Relaxed structures from a DFT study of Sr on Al's site in Y3Al5O12 (Ia-3d)

They can include metastable forms and reference structures, such as a clean host or a free molecule. Learned potentials proposed many of the starting structures, and made any amorphous part.

A periodic cell (Al19O48SrY12, charge -1), relaxed in r2SCAN with forces of up to 0.23 eV/Å left:
80
Lattice="6.0052 6.0052 -6.0052 6.0052 6.0052 6.0052 6.0052 -6.0052 -6.0052" pbc="T T T"
O 11.645 0.849 -9.888
Al 10.496 0.034 -8.883
O 13.26 2.445 -8.616
O 9.314 1.222 -8.334
Al 12.006 2.995 -7.521
O 8.436 3.411 -7.192
O 7.775 -0.413 -6.614
O 6.858 -3.885 -6.377
O 11.407 1.769 -6.416
O 12.599 4.204 -6.373
Y 14.948 4.49 -6.063
Al 9.001 -1.515 -6.012
Al 6.006 -0.002 -6.007
Y 8.978 1.497 -6.009
Al 9.136 4.487 -5.971
O 6.667 1.73 -5.64
O 10.212 -0.367 -5.421
O 13.744 6.371 -5.346
O 8.131 5.633 -5.154
O 8.452 -2.609 -4.758
O 14.412 2.638 -4.786
O 9.686 3.304 -4.784
Y 6.062 -2.938 -4.498
Al 5.971 2.875 -4.488
Y 12.013 2.974 -4.504
O 12.379 0.662 -4.275
O 6.373 -0.587 -4.207
O 11.6 5.398 -4.238
O 8.645 1.219 -3.608
O 15.424 4.819 -3.577
O 9.404 7.254 -3.563
O 7.193 3.575 -3.414
O 13.233 8.403 -3.37
O 4.783 2.325 -3.306
Y 10.498 -0.059 -3.072
Al 3.004 -3.003 -3.003
Y 4.505 -0.001 -2.976
Al 7.522 0.005 -2.999
Al 3.004 3.002 -3.003
Al 9.01 3.002 -3.004
Al 10.496 5.998 -3.011
Y 13.51 6.005 -3.031
Y 7.525 6.062 -2.935
O 13.235 3.678 -2.7
O 4.788 -2.401 -2.64
O 10.826 2.427 -2.595
O 8.614 -1.25 -2.446
O 2.594 1.186 -2.43
O 9.374 4.784 -2.4
O 6.419 0.604 -1.771
O 11.644 6.59 -1.801
O 5.643 5.344 -1.731
Y 6.008 3.031 -1.502
Al 12.047 3.126 -1.519
Y 11.955 8.938 -1.52
O 9.566 8.613 -1.251
O 8.334 2.697 -1.224
O 3.608 3.366 -1.22
O 9.891 0.367 -0.852
O 4.278 -0.369 -0.663
O 7.807 6.372 -0.587
O 11.351 4.274 -0.369
Sr 0.004 -0.002 -0.001
Al 6.007 0 -0.001
Al 8.886 1.515 -0.037
Y 9.041 4.505 0
Al 6.007 6.004 0
Al 9.017 7.52 0.005
Y 3.071 1.511 0.057
O 5.421 1.8 0.364
O 6.614 4.235 0.409
O 11.162 9.885 0.368
O 10.243 6.417 0.606
O 9.584 2.592 1.185
Al 6.013 3.01 1.513
O 8.706 4.781 2.325
O 4.758 3.56 2.605
Al 7.525 5.969 2.876
Al 3.005 3.002 3
O 6.376 5.154 3.881

A periodic cell (Al19O48SrY12, charge +1), relaxed in r2SCAN with forces of up to 0.25 eV/Å left:
80
Lattice="6.0052 6.0052 -6.0052 6.0052 6.0052 6.0052 6.0052 -6.0052 -6.0052" pbc="T T T"
O 11.181 0.747 -10.351
Al 14.986 2.999 -8.979
Al 10.367 -0.016 -8.912
O 13.169 2.365 -8.713
O 9.285 1.243 -8.371
Al 12.007 3.005 -7.534
O 8.408 3.478 -7.173
O 7.751 -0.402 -6.648
O 11.38 1.782 -6.463
O 12.631 4.186 -6.376
O 6.878 -3.842 -6.29
Al 8.96 -1.515 -6.051
Al 12.029 0.042 -6.135
Y 8.951 1.516 -6.05
Al 9.203 4.483 -5.94
Y 15.023 4.453 -5.899
O 6.654 1.735 -5.663
O 10.225 -0.369 -5.57
O 16.26 6.494 -5.489
O 13.756 6.336 -5.386
O 8.182 5.617 -5.103
O 14.413 2.61 -4.781
O 9.716 3.271 -4.764
O 8.444 -2.502 -4.697
Y 6.026 -2.823 -4.517
Al 5.988 2.881 -4.496
Y 12.005 2.963 -4.518
O 12.383 0.683 -4.402
O 6.383 -0.576 -4.19
O 11.597 5.393 -4.246
O 8.667 1.168 -3.656
O 15.332 4.747 -3.533
O 9.386 7.244 -3.527
Y 10.5 -0.174 -3.376
O 7.233 3.515 -3.378
O 13.234 8.424 -3.396
O 4.769 2.344 -3.322
Al 2.981 -2.905 -2.962
Y 4.485 0.027 -2.967
Al 7.537 0.007 -2.96
Al 9.052 2.904 -2.974
Y 7.587 5.938 -2.989
Al 10.497 5.982 -3.017
Y 13.447 5.984 -3.004
O 13.188 3.646 -2.693
O 4.778 -2.348 -2.603
O 10.836 2.252 -2.524
O 2.518 1.184 -2.397
O 9.39 4.734 -2.412
O 8.72 -1.138 -2.275
O 5.67 5.44 -1.91
O 6.405 0.624 -1.777
O 11.615 6.605 -1.806
Y 11.904 8.905 -1.553
Y 6.014 2.972 -1.514
Al 12.035 3.081 -1.498
O 8.447 2.558 -1.164
O 3.612 3.338 -1.202
O 9.539 8.644 -1.236
O 7.819 6.377 -0.673
O 4.289 -0.341 -0.645
O 11.341 4.288 -0.4
Al 6.027 -0.019 -0.021
Y 9.051 4.544 -0.026
Al 12.001 6.02 -0.005
Al 9.005 7.51 -0.016
Y 3.141 1.547 0.151
Al 8.854 1.622 0.263
O 6.594 4.252 0.322
O 5.456 1.792 0.367
O 11.249 9.953 0.352
O 10.24 6.424 0.593
O 9.575 2.804 1.287
Al 6.024 3.038 1.482
O 8.7 4.849 2.309
O 4.713 3.511 2.543
Al 7.503 6.01 2.769
Al 8.966 8.964 3.042
O 6.301 5.095 3.637
Sr 6.31 5.947 5.683

A periodic cell (Al19O48SrY12, atomic moments summing to 0.9 μB), relaxed in r2SCAN with forces of up to 0.14 eV/Å left:
80
Lattice="6.0052 6.0052 -6.0052 6.0052 6.0052 6.0052 6.0052 -6.0052 -6.0052" pbc="T T T"
Sr 11.989 -0.001 -11.983
O 11.669 0.873 -9.861
Al 10.5 0.042 -8.862
O 13.265 2.443 -8.593
O 9.319 1.228 -8.328
Al 11.991 2.995 -7.507
O 8.428 3.407 -7.192
O 7.779 -0.406 -6.611
O 6.842 -3.897 -6.375
O 11.405 1.764 -6.406
O 12.592 4.205 -6.369
Y 14.911 4.495 -6.066
Al 9.005 -1.509 -6.012
Al 6.011 0.003 -6.008
Y 8.988 1.49 -6
Al 9.131 4.483 -5.97
O 6.666 1.738 -5.641
O 10.218 -0.37 -5.412
O 13.74 6.372 -5.348
O 8.116 5.637 -5.157
O 8.456 -2.614 -4.761
O 14.412 2.643 -4.784
O 9.683 3.306 -4.78
Y 6.071 -2.903 -4.503
Al 5.97 2.867 -4.482
Y 12.009 2.974 -4.498
O 12.385 0.653 -4.266
O 6.376 -0.584 -4.206
O 11.607 5.396 -4.234
O 8.645 1.22 -3.603
O 15.446 4.83 -3.592
O 9.406 7.246 -3.55
O 7.189 3.59 -3.42
O 13.243 8.402 -3.38
O 4.782 2.328 -3.307
Y 10.501 -0.053 -3.077
Al 3.012 -3.003 -3.009
Y 4.506 0.002 -2.973
Al 7.518 0.011 -2.994
Al 3.008 3.006 -3.002
Al 9.013 3 -3.002
Al 10.511 5.995 -3.004
Y 13.513 6.007 -3.03
Y 7.548 6.032 -2.917
O 13.243 3.682 -2.697
O 4.792 -2.4 -2.641
O 10.828 2.417 -2.591
O 8.603 -1.258 -2.442
O 2.598 1.192 -2.418
O 9.386 4.779 -2.396
O 6.413 0.605 -1.767
O 11.652 6.603 -1.798
O 5.652 5.348 -1.728
Y 6.006 3.027 -1.496
Al 12.047 3.128 -1.524
Y 12.008 8.941 -1.536
O 8.332 2.7 -1.227
O 3.607 3.375 -1.224
O 9.556 8.603 -1.247
O 9.884 0.361 -0.854
O 4.27 -0.37 -0.655
O 7.811 6.368 -0.583
O 11.359 4.276 -0.371
Al 6 0.003 0.003
Y 3.067 1.514 0.037
Al 8.876 1.521 -0.037
Y 9.043 4.502 0.007
Al 6.012 6 0.008
Al 9.017 7.509 0.023
O 5.41 1.8 0.367
O 6.619 4.232 0.407
O 11.138 9.866 0.352
O 10.25 6.413 0.611
O 9.602 2.583 1.182
Al 6.017 3.007 1.506
O 8.707 4.779 2.331
O 4.773 3.563 2.616
Al 7.534 5.973 2.887
Al 3.023 3.003 2.985
O 6.38 5.176 3.913

A periodic cell (Al19O48SrY12, charge -1), relaxed in r2SCAN:
80
Lattice="6.0052 6.0052 -6.0052 6.0052 6.0052 6.0052 6.0052 -6.0052 -6.0052" pbc="T T T"
O 11.6 0.578 -10.256
Al 10.509 -0.001 -9.01
O 13.126 2.435 -8.653
O 9.419 1.245 -8.431
Al 11.942 3.006 -7.525
O 8.429 3.362 -7.221
O 7.891 -0.358 -6.575
O 12.682 4.19 -6.499
O 6.584 -4.217 -6.368
O 11.354 1.818 -6.357
Al 9.076 -1.486 -6.004
Al 6.094 0.046 -5.984
Al 11.999 0.019 -5.994
Y 9.003 1.517 -5.973
Al 8.998 4.503 -6
Y 15.007 4.486 -6.041
Al 12.102 5.956 -6.032
O 6.676 1.813 -5.518
O 10.26 -0.352 -5.36
O 7.738 5.584 -5.447
O 13.898 6.362 -5.442
O 8.336 -2.512 -4.819
O 14.434 2.64 -4.794
O 9.582 3.439 -4.722
Y 6.011 -2.97 -4.521
Al 5.938 2.998 -4.491
Y 12.073 3.008 -4.52
O 12.047 5.187 -4.361
O 6.363 -0.592 -4.213
O 12.384 0.609 -4.207
O 8.975 7.36 -3.82
O 8.65 1.207 -3.597
O 15.423 4.758 -3.584
O 4.754 2.354 -3.356
O 7.121 3.569 -3.361
O 13.28 8.446 -3.424
Al 8.918 -2.979 -3.053
Y 4.494 -0.001 -3.005
Al 7.506 -0.001 -3.005
Y 10.52 -0.001 -3.006
Al 3.014 2.988 -2.985
Al 8.919 2.978 -2.957
Y 7.416 6.005 -3.005
Sr 10.509 6.004 -3.013
Y 13.603 6.004 -3.003
O 4.753 -2.355 -2.653
O 10.783 2.451 -2.631
O 13.28 3.561 -2.584
O 8.651 -1.208 -2.413
O 2.629 1.2 -2.395
O 8.978 4.651 -2.191
O 6.363 0.59 -1.796
O 5.595 5.424 -1.759
O 12.039 6.817 -1.651
Y 6.01 2.966 -1.486
Al 12.02 3.009 -1.504
Y 12.071 8.998 -1.492
O 9.581 8.57 -1.288
O 8.338 2.512 -1.191
O 3.66 3.35 -1.185
O 10.26 0.35 -0.65
O 4.23 -0.376 -0.551
O 7.738 6.423 -0.563
O 11.437 4.286 -0.438
Y 2.941 1.514 0.006
Al 9.077 1.485 -0.007
Y 8.947 4.49 -0.011
Al 8.998 7.505 -0.01
Al 11.999 11.989 -0.016
O 11.354 10.189 0.347
O 5.431 1.715 0.436
O 6.584 4.214 0.358
O 10.235 6.379 0.549
O 9.665 2.653 1.181
Al 6.015 2.994 1.5
O 8.634 4.802 2.391
O 4.777 3.552 2.625
Al 9.019 3.015 2.98
Al 7.506 6.004 3
O 6.378 5.394 4.202

A periodic cell (Al19O48SrY12, charge +1), relaxed in r2SCAN with forces of up to 0.39 eV/Å left:
80
Lattice="6.0052 6.0052 -6.0052 6.0052 6.0052 6.0052 6.0052 -6.0052 -6.0052" pbc="T T T"
O 11.619 0.615 -10.212
Al 10.494 0.028 -8.997
Al 9.042 3.054 -8.954
O 13.303 2.385 -8.659
O 9.373 1.252 -8.386
Al 12.034 2.999 -7.526
O 8.453 3.404 -7.146
O 7.876 -0.378 -6.498
O 11.381 1.797 -6.4
O 12.597 4.223 -6.372
O 6.665 -4.252 -6.346
Al 11.985 0.026 -5.987
Y 8.995 1.53 -5.961
Y 15.015 4.509 -5.973
Al 6.007 5.989 -5.978
Al 9.066 -1.515 -5.937
Al 6.134 0.051 -5.94
Al 9.082 4.578 -5.902
O 6.658 1.801 -5.507
O 7.771 5.663 -5.366
O 13.76 6.341 -5.398
O 10.254 -0.357 -5.333
O 14.417 2.649 -4.804
O 8.524 -2.74 -4.731
O 9.663 3.425 -4.671
Y 5.996 -3.014 -4.519
Y 12.03 2.887 -4.547
Al 5.918 3.005 -4.51
O 11.44 5.775 -4.501
O 10.004 6.206 -4.364
O 6.396 -0.642 -4.209
O 12.362 0.65 -4.175
O 8.659 1.22 -3.61
O 15.364 4.838 -3.615
O 4.713 2.409 -3.381
O 7.125 3.568 -3.418
O 13.26 8.494 -3.422
Y 4.489 0.045 -3.078
Y 13.559 6.197 -3.057
Al 7.497 0.048 -3.032
Al 14.986 3.065 -3.02
Y 7.463 5.984 -2.991
Al 8.981 -2.787 -2.925
Y 10.52 0.054 -2.943
Al 8.826 2.931 -2.927
O 4.833 -2.419 -2.665
O 13.138 3.714 -2.703
O 10.78 2.459 -2.559
Sr 10.804 5.133 -2.464
O 2.57 1.291 -2.418
O 8.62 -1.127 -2.349
O 8.763 4.602 -2.059
O 6.346 0.657 -1.883
O 5.624 5.429 -1.787
O 12.014 6.842 -1.648
Al 12.108 2.918 -1.475
Y 5.97 3.089 -1.533
Y 12.073 9.019 -1.478
O 9.581 8.608 -1.272
O 8.268 2.47 -1.16
O 3.557 3.421 -1.24
O 4.208 -0.372 -0.815
O 10.232 0.372 -0.57
O 7.72 6.451 -0.529
O 11.516 4.195 -0.375
Al 6.002 0.08 -0.2
Y 3.039 1.476 -0.128
Al 9.003 1.473 0.044
Al 9.013 7.5 -0.013
Y 8.815 4.462 0.127
O 5.396 1.891 0.237
O 6.561 4.268 0.403
O 11.357 10.218 0.354
O 10.238 6.33 0.515
O 9.617 2.63 1.232
Al 5.962 3.005 1.487
O 8.639 4.824 2.45
O 4.764 3.567 2.665
Al 7.497 6.025 3.037
O 6.368 5.425 4.235

A periodic cell (Al19O48SrY12, charge +1, atomic moments summing to 1.8 μB), relaxed in r2SCAN with forces of up to 0.25 eV/Å left:
80
Lattice="6.0052 6.0052 -6.0052 6.0052 6.0052 6.0052 6.0052 -6.0052 -6.0052" pbc="T T T"
O 11.604 0.592 -10.257
Al 10.507 0 -9.015
O 13.156 2.418 -8.656
O 9.406 1.234 -8.423
Al 11.974 3.016 -7.523
O 8.408 3.368 -7.226
O 7.872 -0.391 -6.532
O 12.647 4.225 -6.452
O 6.586 -4.202 -6.367
O 11.382 1.814 -6.374
Y 9.058 1.49 -6.057
Y 14.999 4.499 -6.071
Al 9.082 -1.511 -5.991
Al 12.03 0.031 -6.02
Al 8.996 4.509 -6.011
Al 12.051 6 -5.997
Al 6.112 -0.051 -5.888
O 6.683 1.759 -5.539
O 7.735 5.596 -5.451
O 10.286 -0.367 -5.401
O 13.869 6.395 -5.443
O 8.375 -2.567 -4.798
O 14.419 2.664 -4.811
O 9.586 3.414 -4.759
Y 6.016 -2.99 -4.512
Al 5.888 3.006 -4.53
Y 12.042 3.054 -4.524
O 11.881 5.326 -4.276
O 6.353 -0.64 -4.169
O 12.404 0.626 -4.237
O 9.09 7.263 -3.759
O 8.628 1.151 -3.663
O 15.402 4.781 -3.607
O 7.144 3.52 -3.45
O 4.737 2.365 -3.384
O 13.271 8.438 -3.438
Y 10.527 -0.007 -3.059
Al 8.927 2.874 -3.098
Y 7.415 5.987 -3.08
Al 3.013 -2.997 -3.001
Al 8.952 -3.02 -3.043
Al 7.511 -0.041 -2.982
Al 15 2.999 -2.997
Y 13.595 6.001 -3.043
Y 4.492 0.001 -2.934
O 10.765 2.423 -2.654
O 4.758 -2.379 -2.645
O 13.245 3.594 -2.615
Sr 10.484 5.956 -2.611
O 8.667 -1.235 -2.404
O 2.629 1.227 -2.388
O 8.938 4.423 -2.08
O 6.395 0.619 -1.787
O 5.626 5.414 -1.796
Y 12.074 9.156 -1.56
Y 5.959 3.015 -1.525
Al 12.008 2.992 -1.52
O 12.112 6.939 -1.486
O 8.317 2.515 -1.265
O 9.631 8.556 -1.291
O 3.642 3.363 -1.211
O 10.25 0.37 -0.657
O 4.223 -0.375 -0.589
O 7.789 6.416 -0.61
O 11.421 4.298 -0.47
Al 11.997 0.015 -0.031
Y 2.982 1.503 0.023
Al 9.09 1.493 0.008
Al 9.006 7.526 -0.002
Y 8.916 4.537 0.161
O 6.616 4.223 0.346
O 11.354 10.209 0.319
O 5.411 1.772 0.361
O 10.243 6.373 0.547
O 9.654 2.661 1.185
Al 6.017 2.991 1.466
O 8.629 4.813 2.432
O 4.798 3.576 2.603
Al 7.507 6.053 2.996
O 6.371 5.439 4.188

A periodic cell (Al19O48SrY12, atomic moments summing to 0.9 μB), relaxed in r2SCAN with forces of up to 0.22 eV/Å left:
80
Lattice="6.0052 6.0052 -6.0052 6.0052 6.0052 6.0052 6.0052 -6.0052 -6.0052" pbc="T T T"
O 11.609 0.591 -10.241
Al 10.513 -0.004 -9.003
O 13.157 2.41 -8.659
O 9.427 1.244 -8.409
Al 11.966 2.996 -7.524
O 8.434 3.36 -7.199
O 7.873 -0.361 -6.573
O 12.692 4.197 -6.482
O 6.596 -4.208 -6.355
O 11.366 1.813 -6.355
Al 9.061 -1.495 -5.994
Al 6.076 0.036 -5.997
Al 12.006 0.012 -5.993
Y 9.005 1.504 -5.981
Al 9.004 4.513 -5.996
Y 15.03 4.5 -6.024
O 6.653 1.795 -5.548
O 13.891 6.39 -5.463
O 10.261 -0.36 -5.371
O 7.763 5.614 -5.417
O 8.375 -2.567 -4.798
O 14.431 2.643 -4.784
O 9.593 3.461 -4.699
Y 6.017 -2.953 -4.522
Al 5.936 2.987 -4.503
Y 12.11 2.955 -4.522
O 12.068 5.215 -4.419
O 6.362 -0.615 -4.227
O 12.389 0.606 -4.194
O 9.138 7.288 -3.723
O 8.661 1.164 -3.626
O 15.408 4.778 -3.584
O 4.748 2.37 -3.36
O 7.142 3.528 -3.381
O 13.289 8.441 -3.411
Al 3.025 -2.989 -2.988
Al 8.974 -3.016 -3.024
Y 4.499 0.02 -2.995
Al 7.512 -0.034 -3.022
Y 10.528 -0.049 -3.006
Al 8.898 2.89 -3.003
Al 3.004 3 -2.973
Sr 10.512 5.632 -2.954
Y 7.423 6.062 -3.017
Y 13.602 6.055 -3.002
O 4.775 -2.363 -2.645
O 10.771 2.48 -2.636
O 13.256 3.581 -2.596
O 8.653 -1.227 -2.406
O 2.631 1.214 -2.375
O 8.847 4.538 -2.082
O 6.382 0.603 -1.827
O 5.618 5.418 -1.766
O 11.966 6.785 -1.694
Y 5.986 3.012 -1.5
Al 12.023 2.997 -1.498
Y 12.05 8.983 -1.494
O 8.327 2.506 -1.207
O 3.647 3.359 -1.186
O 9.602 8.608 -1.246
O 4.246 -0.378 -0.562
O 10.273 0.364 -0.649
O 7.747 6.432 -0.556
O 11.398 4.286 -0.46
Al 6.099 -0.004 -0.077
Y 2.994 1.507 0.044
Al 9.104 1.496 0.002
Al 9.007 7.515 -0.004
Al 12.015 11.996 -0.009
Y 8.923 4.518 0.132
O 5.443 1.741 0.39
O 6.598 4.217 0.377
O 11.373 10.203 0.355
O 10.224 6.373 0.573
O 9.664 2.658 1.199
Al 6.02 2.981 1.504
O 8.64 4.805 2.434
O 4.797 3.574 2.629
Al 7.51 6.015 3.032
O 6.384 5.391 4.22

A periodic cell (Al19O48SrY12, charge +1), relaxed in r2SCAN with forces of up to 0.45 eV/Å left:
80
Lattice="6.0052 6.0052 -6.0052 6.0052 6.0052 6.0052 6.0052 -6.0052 -6.0052" pbc="T T T"
O 11.683 0.913 -9.817
Al 10.511 0.064 -8.857
O 13.373 2.513 -8.526
O 9.304 1.233 -8.339
Al 12.009 2.992 -7.52
O 8.446 3.415 -7.205
O 7.806 -0.395 -6.635
O 6.736 -4.052 -6.389
O 11.417 1.768 -6.407
O 12.524 4.237 -6.372
Al 9.031 -1.494 -6.057
Y 14.712 4.591 -6.111
Al 6.041 -0.033 -6.035
Y 9.021 1.489 -6.004
Al 9.117 4.502 -5.955
Sr 5.913 5.821 -5.828
O 6.685 1.739 -5.711
O 10.227 -0.378 -5.394
O 13.688 6.419 -5.362
O 8.137 5.679 -5.127
O 8.425 -2.635 -4.866
O 14.351 2.703 -4.786
O 9.665 3.311 -4.785
Y 6.05 -2.954 -4.528
Al 5.946 2.706 -4.494
Y 11.972 2.986 -4.488
O 6.408 -0.596 -4.226
O 12.39 0.649 -4.246
O 11.58 5.417 -4.242
O 8.633 1.226 -3.614
O 15.484 4.847 -3.649
O 7.103 3.591 -3.521
O 13.263 8.397 -3.463
O 9.439 7.329 -3.373
O 4.738 2.289 -3.338
Al 9.014 -2.919 -3.201
Y 4.517 -0.052 -2.969
Al 7.528 0.003 -3.008
Y 10.526 -0.004 -3.017
Al 8.992 3.009 -3.025
Al 15 3.027 -3.017
Al 10.506 6 -2.984
Y 13.515 5.982 -3.032
Y 7.562 6.135 -2.882
O 4.812 -2.422 -2.664
O 13.23 3.671 -2.678
O 10.799 2.412 -2.607
O 8.649 -1.264 -2.46
O 2.598 1.198 -2.44
O 9.355 4.782 -2.412
O 6.417 0.596 -1.782
O 11.681 6.583 -1.802
O 5.665 5.37 -1.714
Y 12.217 8.936 -1.648
Y 5.988 3.062 -1.53
Al 12.032 3.062 -1.52
O 8.307 2.707 -1.26
O 3.613 3.403 -1.279
O 9.872 0.347 -0.811
O 10.053 8.701 -0.789
O 4.237 -0.362 -0.685
O 7.861 6.432 -0.55
O 11.381 4.248 -0.381
Y 2.984 1.496 -0.098
Al 8.866 1.542 -0.055
Al 5.931 0.047 -0.002
Y 9.046 4.5 -0.021
Al 6.018 6.006 0.028
Al 9.036 7.478 0.212
O 10.817 9.596 0.199
O 5.344 1.827 0.328
O 6.629 4.24 0.386
O 10.282 6.365 0.665
O 9.607 2.598 1.153
Al 5.991 3.012 1.461
O 8.694 4.769 2.337
O 4.785 3.57 2.628
Al 7.525 5.958 2.917
Al 9.056 2.994 2.953
O 6.392 5.181 3.981

A periodic cell (Al39O96SrY24, charge -1), relaxed in r2SCAN:
160
Lattice="0 0 -12.0104 0 12.0104 0 12.0104 0 0" pbc="T T T"
Y 9.015 4.511 -12.001
Al 8.994 7.508 -12.007
Al 3.126 10.501 -11.976
Y 3.079 1.525 -11.932
O 11.151 9.883 -11.657
O 5.411 1.804 -11.629
O 6.596 4.229 -11.635
O 0.662 7.733 -11.649
O 4.221 5.649 -11.417
O 10.23 6.411 -11.389
O 7.732 0.361 -11.349
O 2.126 11.656 -11.151
O 9.576 2.6 -10.822
O 8.393 8.639 -10.787
O 3.671 9.315 -10.789
O 2.494 3.428 -10.725
Al 6.011 3.023 -10.495
Y 0.078 3.08 -10.486
Al 11.975 8.884 -10.501
Y 6.009 8.985 -10.505
O 0.381 5.411 -10.207
O 6.375 6.611 -10.219
O 5.599 11.389 -10.23
O 11.657 0.859 -9.884
O 8.639 4.787 -9.618
O 2.639 7.219 -9.606
O 9.411 10.822 -9.577
O 3.429 1.285 -9.517
O 7.219 2.404 -9.372
O 1.188 9.576 -9.411
O 4.828 3.654 -9.348
O 10.788 8.339 -9.316
Al 3.05 3.05 -8.961
Al 9.009 2.994 -9.016
Al 1.515 6.011 -8.987
Y 4.51 6.022 -8.997
Al 7.506 5.998 -9.009
Y 10.505 6.001 -8.985
Al 2.994 9.009 -9.017
Al 9.016 9.016 -9.009
Al 4.503 12.006 -8.995
Y 7.5 12.001 -9.016
Al 10.501 0.035 -8.884
Y 1.526 0.078 -8.931
O 1.285 2.494 -8.582
O 10.787 3.616 -8.639
O 4.794 8.4 -8.625
O 7.223 9.618 -8.639
O 2.662 4.827 -8.357
O 8.625 7.216 -8.4
O 3.371 10.787 -8.394
O 9.316 1.222 -8.339
O 5.649 0.593 -7.789
O 6.381 5.406 -7.786
O 0.375 6.596 -7.782
O 11.65 11.349 -7.733
Y 6.022 3.013 -7.5
Al 12.007 3.016 -7.507
Y 0.008 9.015 -7.5
Al 6.012 9.009 -7.506
O 3.654 2.662 -7.183
O 8.399 3.385 -7.216
O 2.392 8.639 -7.223
O 9.606 9.372 -7.219
O 1.803 0.382 -6.599
O 10.219 5.635 -6.61
O 4.224 6.382 -6.605
O 7.781 11.634 -6.596
O 11.389 1.781 -6.411
O 0.593 4.221 -6.361
O 6.605 7.786 -6.382
O 5.4 10.219 -6.376
Al 0 0 -6.005
Al 6.005 0 -6.005
Al 3.023 1.515 -6
Y 8.985 1.505 -6.001
Y 3.013 4.511 -5.989
Al 9.008 4.504 -5.998
Al 0 6.005 -6.005
Al 6.005 6.005 -6.005
Al 3.002 7.506 -6.012
Y 8.997 7.5 -6.022
Y 3.025 10.505 -6.01
Al 8.987 10.495 -6.011
O 6.61 1.791 -5.635
O 5.405 4.224 -5.629
O 11.417 7.789 -5.649
O 0.621 10.23 -5.6
O 4.228 0.376 -5.414
O 7.786 5.629 -5.406
O 1.791 6.376 -5.401
O 10.206 11.629 -5.411
O 2.404 2.639 -4.791
O 9.618 3.371 -4.787
O 3.611 8.625 -4.795
O 8.355 9.348 -4.828
Al 5.998 3.002 -4.505
Y 12.001 2.995 -4.51
Al 0.003 8.995 -4.503
Y 5.988 8.997 -4.511
O 0.361 0.662 -4.277
O 11.634 5.414 -4.229
O 5.629 6.605 -4.225
O 6.361 11.417 -4.221
O 9.347 7.183 -3.654
O 2.694 10.789 -3.672
O 8.639 1.223 -3.616
O 3.385 4.795 -3.611
O 4.787 2.393 -3.371
O 7.216 3.61 -3.386
O 1.223 8.394 -3.372
O 10.725 9.516 -3.429
Al 8.96 8.96 -3.05
Y 10.485 11.932 -3.08
Al 1.509 11.975 -3.126
Y 4.51 0.009 -2.995
Al 7.507 0.004 -3.016
Al 2.994 2.995 -3.001
Al 9.015 3.001 -2.994
Y 1.505 6.009 -3.025
Al 4.504 6.012 -3.002
Y 7.5 5.988 -3.013
Al 10.495 6 -3.023
Al 3.001 9.017 -2.995
O 1.222 3.671 -2.695
O 7.182 8.356 -2.662
O 10.822 2.434 -2.599
O 4.791 9.607 -2.639
O 8.581 10.725 -2.493
O 2.599 1.188 -2.434
O 9.371 4.791 -2.404
O 3.371 7.223 -2.393
O 0.353 11.151 -2.127
O 6.41 0.621 -1.781
O 5.635 5.4 -1.792
O 11.629 6.599 -1.804
Y 6.001 3.025 -1.505
Al 0.035 3.126 -1.509
Y 11.932 8.931 -1.526
Al 5.999 8.987 -1.515
O 9.516 8.582 -1.285
O 8.339 2.694 -1.222
O 3.616 3.371 -1.223
O 2.434 9.41 -1.188
O 9.884 0.354 -0.859
O 4.277 11.649 -0.662
O 1.78 5.599 -0.621
O 7.789 6.361 -0.593
O 0.859 2.127 -0.354
O 11.348 4.278 -0.362
O 5.414 7.781 -0.376
O 6.599 10.207 -0.382
Y 8.931 10.485 -0.078
Sr 0 0 0
Al 6.005 0 0
Al 8.884 1.509 -0.035
Al 3.015 4.503 -0.004
Al 0 6.005 0
Al 6.005 6.005 0
Y 2.995 7.5 -0.009
